DFT results

According to r2SCAN+U, Mg2NiO3 (C2/m) has a volume per atom of 9.2 Å³/atom.
At the r2SCAN+rVV10 level, K3InBi2 (Ibam) shows a volume per atom of 40.9 Å³/atom.
At the r2SCAN+rVV10 level, BaCdSiS4 (Ama2) shows a volume per atom of 25.9 Å³/atom.
According to r2SCAN+D4, ordered Sb2Te0.5S2.5 (Pmc2_1) has a volume per atom of 27.2 Å³/atom.
According to r2SCAN, Zr3NbN4 (Pm-3m) has a volume per atom of 11.7 Å³/atom.
According to r2SCAN+rVV10, Cs2TlP7 (Cm) has a volume per atom of 29.5 Å³/atom.
At the r2SCAN level, Ca2LaInTe4 (I4/mmm) shows a volume per atom of 34.5 Å³/atom.
According to r2SCAN+rVV10, K2MgTe2 (Cmc2_1) has a volume per atom of 36.7 Å³/atom.
At the r2SCAN+rVV10 level, Ba5Pd4Cu4 (Immm) shows a volume per atom of 26.0 Å³/atom.
In experiments on Li2CdGeO4 (Pmn21), the volume is 11.65 Å³/atom (diffraction). According to HSE06, Li2CdGeO4 (Pmn21) has a volume per atom of 11.7 Å³/atom.
At the HSE06 level, NaSm3SiTe3S4 (P6_3) shows a volume per atom of 25.3 Å³/atom.
According to r2SCAN+U, Gd7ScMo6O30 (R-3) has a volume per atom of 12.2 Å³/atom.
According to LDA, AlTi4N5 (R-3m) has a volume per atom of 8.9 Å³/atom.
According to r2SCAN, Sc2Zr (Cmcm) has a volume per atom of 24.2 Å³/atom.
According to r2SCAN+rVV10, Ta4SiAs3 (Pmm2) has a volume per atom of 17.1 Å³/atom.
At the HSE06 level, ZnPt3O7 (R-3) shows a volume per atom of 12.1 Å³/atom.